Calculated properties

DFT-HSE06 gives Cd5S3Se2 [I-4m2] (-1% uniaxial strain along [001]) a calculated direct band gap of 1.764 eV, a strain energy per atom of 0.233 meV atom⁻¹ and a uniaxial normal stress (compression negative) of -0.273 GPa.

DD-r2SCANH gives Sr3BeN2O [P4/mmm] a calculated direct band gap of 2.724 eV.

As measured, unstrained Cu2HgSnS4 (I-42m) has a band gap of 0.9 eV (powder, diffuse reflectance). HISS predicts that Cu2HgSnS4 [I-42m] (+2% uniaxial strain along [110]) has a calculated direct band gap of 1.286 eV, a strain energy per atom of 2.216 meV atom⁻¹ and a uniaxial normal stress (compression negative) of 1.709 GPa.

DFT-HSE06 predicts that SrAl2Te4 [P4/nbm] (under biaxial strain of -3% in the (110) plane, other dimensions fixed) has a calculated direct band gap of 1.924 eV.

r2SCAN+D3(BJ) gives 3R-MoS2 (+2% axial strain in the [0001] direction) a calculated direct band gap of 1.826 eV.

DFT-r2SCAN gives Cs3Li2I5 [Imm2] a calculated direct band gap of 4.389 eV.

DFT-HSE06 predicts that MgIn2S4 [P-42m] has a calculated direct band gap of 2.780 eV.

DFT-HSE06 predicts that MgLi2SiTe4 [I-42m] (-2% axial strain in the [100] direction) has a calculated direct band gap of 2.236 eV.

DFT (LDA) predicts that ZrHf2S2Se4 [C2/m] has a calculated direct band gap of 0.571 eV.

DFT-HSE06 predicts that Li2NaInCl6 [R3] has a calculated direct band gap of 5.156 eV.

Experimentally, unstrained Si3N4 (P31c) has an optical gap of 5.6 eV (powder, diffuse reflectance edge). DFT (LDA) gives α-Si3N4 [P31c] (+6.75% [0001]/[11-20] shear strain) a calculated direct band gap of 4.343 eV.

BEEF-vdW predicts that Mg6SeTe5 [R3] (+1% (10-10) biaxial strain) has a calculated direct band gap of 2.192 eV.

DD-r2SCANH predicts that PbSi4C5 [Imm2] has a calculated direct band gap of 1.765 eV.

Experimentally, unstrained CaO (NaCl structure, Fm-3m) has a smallest direct gap of 6.88 eV (2 K, at X). DFT-HSE06 gives CaO [P63/mmc] (-0.75% (0001) biaxial strain) a calculated direct band gap of 5.204 eV.

Experimentally, unstrained SnS2 (CdI2 type, P-3m1) has a smallest direct gap of 2.88 eV (single crystal, forbidden direct transitions, optical absorption). HSE06+D3(BJ) gives SnS2 [R-3m] (+1.5% axial strain in the [1-100] direction) a calculated direct band gap of 2.508 eV, a strain energy per atom of 1.953 meV atom⁻¹ and a uniaxial normal stress (compression negative) of 1.911 GPa.

DD-PBE0 predicts that ThTlInF6 [P-6] (under biaxial strain of +3% in the (0001) plane, other dimensions fixed) has a calculated direct band gap of 4.572 eV.

As measured, unstrained ScCuO2 (3-layer polytype, R-3m) has an optical gap of 3.88 eV (powder, UV-vis absorption spectra). DFT-HSE06 gives 2H-ScCuO2 (-2% axial strain in the [1-100] direction) a calculated direct band gap of 3.721 eV.

DFT-r2SCAN predicts that KNO2 [Cm] has a calculated direct band gap of 2.989 eV.

DFT-HSE06 gives Mg3BN3 [P4/mmm] (-1% axial strain in the [001] direction) a calculated direct band gap of 1.414 eV.

Measurements on LaScO3 (Pnma) find a band gap of 6.0 eV (onset of optical conductivity). DFT-HSE06 gives perovskite LaScO3 a calculated direct band gap of 5.847 eV.

HSE03 gives Li2YAlO4 [I-42m] (in the Li2LaAlO4 lattice) a calculated direct band gap of 6.053 eV.

DFT-HSE06 gives HfSi2GeO8 [Immm] a calculated direct band gap of 4.497 eV.

DFT (LDA) gives Cd4SnTe5 [R3m] (on the lattice of Cd4ZnTe5) a calculated direct band gap of 0.955 eV.

DD-RSH-CAM predicts that SbAlSe3 [R3m] has a calculated direct band gap of 1.140 eV.

As measured, unstrained InSe (rhombohedral, R3m) has a smallest direct gap of 1.35 eV. DSH predicts that InSe [C2/m] (-1.5% (100) biaxial strain) has a calculated direct band gap of 2.297 eV.

r2SCAN+rVV10+SOC gives PbBr3 [C2/m] a calculated direct band gap of 2.122 eV.

HSEsol+SOC predicts that Mg2Cd2HgTe5 [R3m] (-1.2% biaxial strain in the (0001) plane) has a calculated direct band gap of 1.034 eV, a strain energy per atom of 2.281 meV atom⁻¹ and an average in-plane normal stress (+ tensile, − compressive) of -0.919 GPa.

DFT-HSE06 predicts that CaAgSb [P63mc] has a calculated direct band gap of 1.209 eV.

DFT-r2SCAN predicts that CaBiO2Cl [Cmcm] has a calculated direct band gap of 4.215 eV.

M06-SX predicts that In2HfN2 [R-3m] has a calculated direct band gap of 0.460 eV.

HISS+SOC predicts that In3Al4P7 [R3m] has a calculated direct band gap of 3.074 eV and a directional harmonic mean hole mass ⟨1/mh*⟩⁻¹ of 0.345 m0.

evGW0@r2SCAN predicts that CsBrF2 [Pnnm] (+0.5% biaxial strain in the (010) plane) has a calculated direct band gap of 8.264 eV.